Formula & Space group & Case & observed & Functional & Remark & Result \\
\hline
PtCu2 & P-3m1 & (11-20) surface, 8.0 Å film & - & EV93 & - & work function 4.1 eV \\
CdIn$_2$GeN$_4$ & I-42m & - & - & HSE06 & - & calculated widest gap near the Fermi level 1.168 eV; calculated gap between filled and empty levels 1.168 eV \\
MgAgPdZn & Pmmm & - & - & PBEsol & - & density 8.232 g/cm³; mean distance to the nearest neighbour 2.732 Å; mean distance from Ag to its 12 nearest neighbours 2.799 Å; mean distance from Pd to its 12 nearest neighbours 2.799 Å \\
Sc$_5$ZrN$_6$ & C2/m & - & - & MACE-MPA-0 (machine-learned potential) & - & bulk modulus 205 GPa \\
(1 0 0)-oriented Ag$_2$In$_3$Sn$_2$ surface & C2/m & 8.3 Å thick film & - & LDA & - & work function 4.3 eV \\
ordered CuGa$_{0.5}$Al$_{0.5}$Te$_2$ & I-4 & substitutional Ge impurity at the Al site, on 1 of 4 sublattice sites & CuGa0.5Al0.5Te2 (alloy, I-42d): band gap = 1.42 eV (nanostructure) & HSE06 & - & calculated widest gap near the Fermi level 0.361 eV; calculated gap between filled and empty levels 0.000 eV \\
hexagonal barium metatitanate & - & substitutional Ru impurity at the Ti site (site 1 of 2), on 1 of 6 sublattice sites & - & PBEsol+DMFT & - & largest lasting moment of a d shell in the paramagnet 1.633 μB; largest instantaneous moment of a d shell 2.029 μB \\
TiCoNi$_2$Al$_4$ & P4/mmm & neutral Co-on-Al antisite, 32-atom simulation cell & - & PBEsol & - & density of states within about 0.4 eV of the Fermi level 0.609 states/eV per atom \\
Mg$_4$Rh$_7$As$_6$ & Im-3m & - & - & optB88-vdW & - & density of states within about 0.4 eV of the Fermi level 0.360 states/eV per atom \\
Mg$_3$Pd & - & film with its surfaces parallel to the (11-20) planes, ≈12 Å thick, Mg → Cd substitution at the outermost Mg sites & - & PBEsol & - & work function 4.2 eV \\
Hf$_9$Zr$_3$N$_5$F & Cm & middle pair & - & PBEsol & doubtful: the reference from which the result counts may be unsound & interaction energy of the pair (negative for attraction) 0.011 eV \\
(1 0 0)-oriented Sc$_2$Ni$_2$Si surface & Immm & 3.9 Å thick film & - & SOGGA & doubtful: it includes the strain energy of another functional's geometry & surface energy 2.0 J/m² \\
CuI$_3$ & P-1 & - & - & SCAN+rVV10 & - & density of states within about 0.4 eV of the Fermi level 0.523 states/eV per atom \\
silver(III) fluoride & Pnma & - & - & PBEsol & - & lattice constant a 5.717 Å; lattice constant b 8.003 Å; lattice constant c 5.649 Å; density 4.237 g/cm³; mean distance to the nearest neighbour 2.031 Å; shortest distance between two atoms 2.031 Å \\
MgSc3Pt2 & Pmc21 & Hf substituting for Sc (site 1 of 3), 1 in 12 & - & PBEsol & - & density of states within about 0.4 eV of the Fermi level 0.799 states/eV per atom \\
MgTi5 & P-6m2 & - & - & HISS & - & calculated band gap 0.0 eV \\